r2SCAN predicts that AuAgCl₆ (No. 148) has a calculated smallest direct gap of 0.566 eV. HSE06 gives CsKTe (F-43m) a calculated smallest direct gap of 2.929 eV. rVV10 predicts that SnBr2 (C2/m) (+1.5% uniaxial strain along [100]) has a calculated smallest direct gap of 1.873 eV. As measured, unstrained SnBr2 (Pnma) has a band gap of 3.5 eV (single crystal, 300 K, optical absorption). HSE06 gives BeHgGeS₄ (No. 82) (fixed BeHgGeSe₄ cell) a calculated smallest direct gap of 2.210 eV. GFN1-xTB (tight binding) gives B3GaN4 (P3m1) a calculated smallest direct gap of 0.942 eV. PBEsol predicts that CsPbSb (R3m) has a calculated smallest direct gap of 0.542 eV. HSE06 gives ordered Mg₀.₅Cd₀.₅O (No. 166) a calculated smallest direct gap of 3.228 eV. LDA predicts that CsLiSe (No. 187) has a calculated smallest direct gap of 1.984 eV. r2SCAN predicts that InS (Pnnm) (+0.5% biaxial strain in the (100) plane) has a calculated smallest direct gap of 2.081 eV. As measured, unstrained InS (orthorhombic, Pnnm) has a smallest direct gap of 2.58 eV (single crystal, 10 K, optical absorption). M06-2X gives CdAlAsSe (No. 160) a calculated smallest direct gap of 4.245 eV. r2SCAN+SOC predicts that CdPbP2 (I-42d) (on the lattice of CdGeP2) has a calculated smallest direct gap of 0.348 eV. GLLB-SC gives Ca₂MgSe₃ (No. 164) a calculated smallest direct gap of 4.814 eV. PBEsol+D3(BJ) gives Ba2BiSbO6 (R-3) (+2% biaxial strain in the (0001) plane, other dimensions held) a calculated smallest direct gap of 2.210 eV. HSE06 predicts that Fr₂NaTl₃Cl₆ (No. 38) has a calculated smallest direct gap of 3.959 eV. optB88-vdW predicts that Li₂PtH₆ (lithium hexahydridoplatinate(IV)) (No. 225) ((001) plane strained biaxially by +2.4%) has a calculated smallest direct gap of 4.412 eV. r2SCAN predicts that BeCdSe2 (P-4m2) (-0.5% biaxial strain in the (001) plane) has a calculated smallest direct gap of 2.024 eV.